Calculated properties

- Ag4Mg5Pt (space group P4/mmm): r²SCAN K0 78 GPa
- Mg4NiRh3 (space group R-3m): r²SCAN K0 121 GPa
- C13H17BO3 (space group P-1): r2SCAN+rVV10 K0 8 GPa
- Ca6RhSb2 (space group P-62m): r2SCAN+rVV10 K0 42 GPa
- zinc-blende GaAs (space group F-43m): r²SCAN K0 72 GPa; vs expt.: bulk modulus 76.9 GPa
- V4SiAs2 (space group I4/mcm): r²SCAN K0 110 GPa
- C7H12N2O2 (space group P-1): r2SCAN+rVV10 K0 17 GPa
- ZnTeO4 (space group P2/c): r²SCAN K0 148 GPa
- NbNiPtTa (space group P4mm): r²SCAN K0 226 GPa
- parkerite-type Bi2Pd3Se2: r²SCAN K0 59 GPa
- Ba4Bi3InO12 (space group Im-3m): r²SCAN K0 124 GPa
- Ga5Ru6Sc (space group Cmmm): r²SCAN K0 204 GPa
- AlCa2Zn6 (space group P-3m1): r²SCAN K0 62 GPa
- CuHfIr2 (space group P4/mmm): r²SCAN K0 245 GPa
- CrMnS4Zn (space group Imma): r²SCAN K0 89 GPa
- MgRh2Zn2 (space group P4/mbm): r²SCAN K0 146 GPa
- La5TeZn2 (space group I4/mcm): r²SCAN K0 40 GPa
- Ca4GaZn3 (space group R-3m): r²SCAN K0 38 GPa
- C6H16O4SSn (space group P-1): r2SCAN+rVV10 K0 12 GPa
- Co4NiRhIr2 (space group P4/mmm): r²SCAN K0 232 GPa
- thulium manganite (space group P63cm): r2SCAN+U K0 177 GPa
- AgCa2Ga4Pt3 (space group P-4m2): r²SCAN K0 101 GPa
- YMg6Zn6 (space group Immm): r²SCAN K0 62 GPa
- Al5CuIrSr (space group Imm2): r²SCAN K0 84 GPa
- Al3CoNi2 (space group P4/mmm): r²SCAN K0 177 GPa
- monoclinic sodium nickel dioxide: r2SCAN+U K0 126 GPa; vs expt.: bulk modulus 119.6 GPa (monoclinic Jahn-Teller distorted layered, 290 K, high-pressure neutron powder diffraction)
- CrHPO3·2H2O (space group P212121): r2SCAN+U K0 48 GPa
- CuRhTe4 (space group P2/m): r2SCAN+rVV10 K0 42 GPa
- Ga2NV3 (space group P4132): r²SCAN K0 215 GPa
- BaPdSi2Sn (space group I4mm): r²SCAN K0 74 GPa
- TlCu2Te2 (space group I4/mmm): r²SCAN K0 36 GPa
- Nb2Au (space group P4/nmm): r²SCAN K0 187 GPa